Computed values

Formula	Symmetry	System	Method	Remark	Result	measured
ordered W0.5Mo0.5S2	#187	+3.6% uniaxial strain along [0001]	optB88-vdW	-	calculated band gap 1.06 eV	unstrained W0.5Mo0.5S2 (alloy, P63/mmc): band gap 1.4 eV (photoluminescence at ambient conditions)
In4Te2SeS	P3m1	-3% biaxial strain in the (0001) plane, other dimensions held	HSE06@PBE	-	calculated band gap 0.86 eV	-
BN	P-6m2	-	rev-vdW-DF2	without LO-TO splitting	highest phonon wavenumber at q = 0 (without LO–TO splitting) 1345 cm-1	BN (hexagonal, AA' stacking, P63/mmc): highest zone-centre phonon 1366 cm⁻¹ (Raman spectroscopy)
Zn3MgS2Se2	#156	-2.25% uniaxial strain along [0001]	HSE06	-	calculated band gap 2.68 eV	-